DFT results

C40 vanadium disilicide by PBE+D3 → longitudinal speed of sound 9.20 km/s, transverse speed of sound 5.80 km/s, Debye temperature 823 K [experiment: longitudinal speed of sound = 8.757 km/s (ultrasonic), transverse speed of sound = 5.54 km/s (by ultrasonic measurement), Debye temperature = 660 K (calorimetric, low-temperature specific heat)]
rhombohedral bismuth telluride by rev-vdW-DF2 → longitudinal speed of sound 2.65 km/s, transverse speed of sound 1.55 km/s, Debye temperature 150 K [experiment: longitudinal speed of sound = 2600 m/s (bulk reference value), transverse speed of sound = 1.55 km/s (polycrystal, 300 K, resonant ultrasound), Debye temperature = 155 K (calorimetric, near 0 K, from T^3 law)]
orpiment (arsenic(III) sulfide) by MS2 → longitudinal speed of sound 2.70 km/s, transverse speed of sound 1.62 km/s, Debye temperature 148 K [experiment: As2S3 (amorphous): longitudinal speed of sound = 2.6 km/s (298 K), transverse speed of sound = 1.49 km/s (290 K), Debye temperature = 450 K (calorimetric, glass, from Cp-T curves up to Tg, ±50 K, heat capacity curves)]
cubic Yb (ytterbium) (Fm-3m) by OFR2 → longitudinal speed of sound 2.14 km/s, transverse speed of sound 1.22 km/s, Debye temperature 113 K [experiment: Yb (fcc, Fm-3m): longitudinal speed of sound = 1820 m/s; Yb (phase not stated): Debye temperature = 120 K (low temperature limit)]
orthorhombic samarium chromite by vdW-DF-cx → longitudinal speed of sound 6.55 km/s, transverse speed of sound 3.52 km/s, Debye temperature 522 K
hexagonal Lu (lutetium) (P6₃/mmc) by PBE+D3 → longitudinal speed of sound 3.05 km/s, transverse speed of sound 1.84 km/s, Debye temperature 200 K [experiment: longitudinal speed of sound = 2.765 km/s (293 K), transverse speed of sound = 1.574 km/s (293 K), Debye temperature = 185 K (hcp)]
YAB (YAl3(BO3)4) (R32) by rev-vdW-DF2 → longitudinal speed of sound 9.03 km/s, transverse speed of sound 4.69 km/s, Debye temperature 736 K [experiment: Debye temperature = 820 K (calorimetric, approximate value, from 1.5-25 K data, specific heat)]
body-centered cubic potassium by rev-vdW-DF2 → longitudinal speed of sound 2.42 km/s, transverse speed of sound 1.12 km/s, Debye temperature 83.5 K [experiment: longitudinal speed of sound = 2.597 km/s, transverse speed of sound = 1230 m/s, or 1.23 km/s (at 12 MHz), Debye temperature = 100 K]